At the r2SCAN+rVV10 level, monoclinic BrInSb2Se4 [C2/m] shows a heat of formation of -0.51 eV atom⁻¹. At the r2SCAN+rVV10, corrected for spin-orbit coupling level, LaAuSb2 [P4/nmm] shows a heat of formation of -0.88 eV atom⁻¹. At the MS2 level, CsCl-type AlSc shows a heat of formation of -0.46 eV atom⁻¹. At the DFT (PBE) level, rhombohedral I3Sb shows a heat of formation of -0.36 eV atom⁻¹. In experiments on it, the formation enthalpy is -24 kcal/mol (298 K). At the DFT (PBEsol) level, tetragonal BBe4 [P4/nmm] shows a heat of formation of -0.01 eV atom⁻¹. In experiments on it, the formation enthalpy is -18.8 kcal/mol (298 K). According to HSE06+D3, rock-salt CrN has a heat of formation of -0.91 eV atom⁻¹. As measured, it has a formation enthalpy of -117 kJ/mol (298 K). At the r2SCAN meta-GGA level, Ag3CuS2 [I41/amd] shows a heat of formation of -0.13 eV atom⁻¹. According to DFT (PBEsol), β-Ga2Se3 [Cc] has a heat of formation of -0.56 eV atom⁻¹. In experiments on Ga2Se3 (phase not stated), the formation enthalpy is -406 kJ/mol (298 K, emf cell). At the MS2 level, hexagonal FeGe shows a heat of formation of -0.17 eV atom⁻¹. At the BEEF-vdW level, AuCd-type MoPt shows a heat of formation of -0.29 eV atom⁻¹. According to HSE06 hybrid DFT, NdB6 [Pm-3m] has a heat of formation of -0.52 eV atom⁻¹. As measured, NdB6 (Pm-3m) has a formation enthalpy of -327 kJ/mol, or -0.484 eV per atom (at 298 K). At the DFT (PBEsol) level, tetragonal C2Ca [I4/mmm] shows a heat of formation of 0.07 eV atom⁻¹. As measured, it has a formation enthalpy of -59.8 kJ/mol (C11, 298 K). According to AM05, orthorhombic LaPt [Cmcm] has a heat of formation of -1.08 eV atom⁻¹. When LaPt (Cmcm) is measured, the formation enthalpy is -199 kJ/mol (298 K, high temperature calorimetry). At the BLYP level, α-La2S3 shows a heat of formation of -2.28 eV atom⁻¹. In the lab, it shows a formation enthalpy of -1287 kJ/mol (orthorhombic). According to revTPSS, zinc-blende BP [F-43m] has a heat of formation of -0.39 eV atom⁻¹. In experiments on it, the formation enthalpy is -29 kcal/mol (cubic, 295 K, from violet phosphorus). According to HSEsol, 6H-B Ba3NiO9Sb2 has a heat of formation of -2.22 eV atom⁻¹.